Computed values

Q: What does RPBE give for a (100)-oriented surface of tetragonal Ni₂YB₂C (I4/mmm, No. 139) (5.3 Å thick film)?
A: The work function Φ is 3.90 eV.

Task: estimate the PBE result for a (001)-oriented surface of tetragonal TiHf₂N₃ (I4/mmm, No. 139) (20.2 Å thick film).
Answer: work function Φ 2.31 eV

Q: What does revPBE give for a bismuth substitutional on tungsten in a sheet of WTe₂ (doped with 8.33% bismuth, biaxially strained in-plane by -0.75%)?
A: The work function Φ is 4.25 eV.

Q: What does r²SCAN give for a (010)-oriented surface of monoclinic TiZrHf₂N₄ (C2/m, No. 12) (4.7 Å thick film)?
A: The work function Φ is 3.32 eV.

Q: What does r²SCAN give for a (111)-oriented surface of fcc Zr (12.9 Å thick film)?
A: The work function Φ is 4.30 eV.
Experimentally, Zr (P63/mmc) has a work function of 3.9 eV (thermionic emission).

Task: estimate the PBE result for a (110)-oriented surface of cubic ReTe₂ (Pa3̄, No. 205) (4.6 Å thick film).
Answer: work function Φ 4.32 eV

Task: estimate the PBEsol result for a (100)-oriented surface of orthorhombic Co₂MnWP₂ (Pmn2₁, No. 31) (5.3 Å thick film).
Answer: work function Φ 4.82 eV

Q: What does PBEsol give for the (010) surface of Y2Al2GeSi (Amm2) (6.0 Å film)?
A: The work function Φ is 3.53 eV.

Q: What does LDA give for a (110)-oriented surface of tetragonal Al₂RhIr (P4/mmm, No. 123) (6.3 Å thick film)?
A: The work function Φ is 5.15 eV.

Q: What does rVV10 give for the (001) surface of C49 TiSi2 (Cmcm) (7.1 Å film)?
A: The work function Φ is 4.59 eV.
In the lab, TiSi2 (Fddd) shows a work function of 4.53 eV (photoemission in ultrahigh vacuum).

Task: estimate the PBE result for a (010)-oriented surface of monoclinic PbAu₂BaO₄ (C2/m, No. 12) (5.7 Å thick film).
Answer: work function Φ 4.61 eV

Task: estimate the PBE result for a (100) film of SnSi (about 11 Å thick, with Ge for the outermost Si).
Answer: work function Φ 4.21 eV

Q: What does PBEsol give for a (100)-oriented surface of monoclinic Ti₂SiGe₃ (C2, No. 5) (8.7 Å thick film)?
A: The work function Φ is 4.30 eV.

Task: estimate the PBEsol+D3(BJ) result for a (112̄0)-oriented surface of hexagonal ZnAu (P6₃/mmc, No. 194) (8.1 Å thick film).
Answer: work function Φ 4.40 eV

Task: estimate the RPBE result for a (001) film of AuGa (about 13 Å thick, with Sn for the outermost Ga) (remark: doubtful).
Answer: work function Φ 4.07 eV

Q: What does r²SCAN give for a (010)-oriented surface of orthorhombic CuNiCo (Imm2, No. 44) (7.2 Å thick film)?
A: The work function Φ is 4.49 eV.

Q: What does PBEsol give for a (100) film of ThAgPO (about 8 Å thick (on the ordered crystal's own axes), with Sn for the outermost Th)?
A: The work function Φ is 4.85 eV.

Q: What does PBE give for a (110)-oriented slab of FeCo (approx. thickness 12 Å, Ti instead of the outermost Fe)?
A: The work function Φ is 4.21 eV.

Q: What does PBEsol give for the (100) surface of WMoSi4 (C2/m) (7.8 Å film)?
A: The work function Φ is 4.52 eV.

Q: What does PBE give for a (111)-oriented slab of Co (approx. thickness 8 Å, Ag instead of the outermost Co) (remark: doubtful)?
A: The work function Φ is 4.82 eV.

Q: What does LDA give for a (100)-oriented surface of MnP-type NiSi (7.6 Å thick film)?
A: The work function Φ is 5.02 eV.
When NiSi (Pnma) is measured, the work function is 4.7 eV.

Q: What does PBE give for a (100)-oriented surface of tetragonal Ni₂RuSi₆ (I4/mmm, No. 139) (5.8 Å thick film)?
A: The work function Φ is 4.89 eV.

Q: What does PBE give for a (001)-oriented surface of tetragonal Nb₅Te₄ (I4/m, No. 87) (7.3 Å thick film)?
A: The work function Φ is 4.05 eV.

Task: estimate the r²SCAN result for a (0001)-oriented surface of rhombohedral W₃Ta (R3̄m, No. 166) (5.6 Å thick film).
Answer: work function Φ 4.06 eV